When V2CdSe4 (C2/m) (constrained to the MgV2Se4 lattice) is calculated with PBEsol, the density of states within about 0.2 eV of the Fermi energy is 0.491 states/eV per atom.

We ran r2SCAN on TaAu3Ni (C2/c) and found that its density of states within about 0.2 eV of the Fermi energy is 0.435 states/eV per atom.

When W3VMn8 (P3m1) (+1.2% biaxial strain in the (0001) plane) is calculated with PET-MAD-S 1.6 (machine-learned potential), the atomic volume is 12.0 Å3/atom.

When ordered CuIn0.5Al0.5Se2 (Ama2) is calculated with AK13, the reflectance (589 nm) is 22.88 %, the refractive index n (λ = 589 nm) is 2.771, the extinction coefficient k at 589 nm is 0.388, the refractive index n (λ = 193 nm) is 2.544 and the extinction coefficient k at 193 nm is 1.519.

When tetragonal zircon VBiO4 (I41/amd) is calculated with LAK, the reciprocal of the direction-averaged inverse hole effective mass is 0.888 m0.

When Ti2Pt2InSb (I-42d) (+2.4% biaxial strain in the (001) plane) is calculated with PBEsol (remark: doubtful), the electron band mass is 0.77 m0.

When BiTe (F-43m) is calculated with HSE06, the theoretical energy band gap is 0.00 eV.

We ran MS0 on ordered In2Si0.5Ge0.5S5 (P1) (remark: doubtful: it includes the strain energy of another functional's geometry) and found that its enthalpy of formation is -0.50 eV/atom.

We ran HSE06 on AuAg2Sn4 (C2/m) and found that its density of states within about 0.2 eV of the Fermi energy is 0.332 states/eV per atom.

When WMoIr2Co4 (Amm2) (-0.5% biaxial strain in the (001) plane) is calculated with PBEsol+DMFT, the maximum long-time d-shell magnetic moment in the paramagnetic phase is 0.309 μ_B, the largest equal-time local magnetic moment of any d shell is 1.760 μ_B and the quasiparticle mass enhancement is 1.458.

When C26H8F4N4S2 (P21/c) is calculated with rVV10, the atomic volume is 11.4 Å3/atom. As measured, C26H8F4N4S2 (P21/c) has a volume of 12.05 Å³/atom (298 K, diffraction).

We ran r2SCAN on Y4RuNi3 (I4/mmm) and found that its a-axis lattice constant is 4.771 angstrom, its unit-cell edge length c is 27.05 angstrom, its volumetric mass density is 6.826 g/cm^3 and its average nearest-neighbor distance is 2.915 angstrom.

We ran RPA@r2SCAN on AuMoZr2 (P4/mmm) and found that its enthalpy of formation is -0.33 eV/atom.

When pyrochlore Sn2La2O7 (under +2.25% shear between [001] and [110]) is calculated with PET-OMat-S+D3(BJ) (machine-learned potential), the strain energy is 1.847 meV atom⁻¹ and the tangential stress is 1.868 GPa.

We ran LAK on BiKSeTe (R3m) and found that its electron band mass is 0.20 m0.

We ran LDA on In12Mn (Im-3) (under an applied pressure of 3 GPa) and found that its magnetic moment is 0.23 Bohr magnetons per atom.

We ran OFR2 on MoSi2-type AlAu2 and found that its density of states within about 0.2 eV of the Fermi energy is 0.237 states/eV per atom and its average vF is 11.62 10⁵ m/s.

We ran AM05 on Al2SrO4 (P21/m) and found that its theoretical energy band gap is 4.81 eV. In experiments on Al2SrO4 (P21), the optical gap is 6.5 eV (onset of fundamental absorption in VUV spectra).

We ran PBEsol on Au4Cr (I4/m) (parallel spins) and found that its atomic volume is 16.5 Å3/atom.

When ScLiO2 (R-3m) is calculated with SevenNet-l3i5+D3(BJ) (machine-learned potential), the frequency of the lowest Γ-point optical mode (negative values denote imaginary frequencies) is -163.0 cm-1.

We ran HSE06 on Pt2TaS3Se3 (Cm) (remark: doubtful: it includes the strain energy of another functional's geometry) and found that its enthalpy of formation is -0.56 eV/atom.

We ran HSE06 on Bi2U (P4/nmm) (remark: not the ground state) and found that its magnetic moment is 0.70 Bohr magnetons per atom.

When Al6Ag2NiCo (Amm2) is calculated with PBEsol, the density of states within about 0.2 eV of the Fermi energy is 0.251 states/eV per atom.

When ZnCu2GeTe4 (Ama2) (-0.75% [010] uniaxial strain) is calculated with r2SCAN, the a-axis lattice constant is 8.529 angstrom, the b-axis length is 8.467 angstrom, the unit-cell edge length c is 12.02 angstrom, the volumetric mass density is 5.937 g/cm^3, the average nearest-neighbor distance is 2.573 angstrom and the shortest bond length from Zn to its first coordination sphere is 2.617 angstrom. In experiments on unstrained ZnCu2GeTe4 (stannite, I-42m), the density is 6.067 g/cm³ (300 K, X-ray).

When ordered Zn0.5Hg0.5Se0.25Te0.75 (Cm) is calculated with MACE-MPA-0 (machine-learned potential), the isotropic shear modulus μ (Hill approximation) is 16.16 GPa, the isotropic Young's modulus in the Voigt–Reuss–Hill (VRH) scheme is 42.67 GPa, the Poisson's ratio (Hill) is 0.320, the aggregate compressional wave velocity VP is 3.069 km s⁻¹, the shear sound speed (polycrystalline) is 1.579 km s⁻¹ and the θD from elastic constants is 166.1 K.

We ran r2SCAN on Co3Mn (P63/mmc) (+2% isotropic strain within the (0001) plane) and found that its theoretical energy band gap is 0.00 eV.

We ran rVV10 on C4H6N4O3S2 (P-1) (remark: doubtful) and found that its reciprocal of the direction-averaged inverse hole effective mass is 5.553 m0.

When C22H14N2O2S (C2/c) (+1.6% (100) biaxial strain, out-of-plane dimension fixed) is calculated with PBE0-1/3, the theoretical energy band gap is 3.84 eV.

We ran MACE-MPA-0 (machine-learned potential) on LuRbTe2 (P63/mmc) and found that its elastic stiffness c44 is 14.62 GPa, its Poisson's ratio (Hill) is 0.269, its aggregate compressional wave velocity VP is 2.846 km s⁻¹, its shear sound speed (polycrystalline) is 1.599 km s⁻¹ and its θD from elastic constants is 159.2 K.

We ran r2SCAN on Cu5MgS5Se (P3m1) (-0.75% isotropic strain within the (0001) plane) and found that its atomic volume is 18.4 Å3/atom.

We ran Stillinger-Weber (force field) on ordered Cd0.5Hg0.5Se0.5Te0.5 (P3m1) and found that its isotropic shear modulus μ (Hill approximation) is 19.75 GPa, its isotropic Young's modulus in the Voigt–Reuss–Hill (VRH) scheme is 51.95 GPa, its elastic stiffness c11 is 75.41 GPa, its elastic stiffness c12 is 33.93 GPa, its elastic stiffness c13 is 31.07 GPa and its elastic stiffness c33 is 78.47 GPa.

We ran PBEsol on alpha-B (R-3m) and found that its reciprocal of the direction-averaged inverse hole effective mass is 0.277 m0. When B (β-rhombohedral, R-3m) is measured, the hole mass is 1.8 m_e.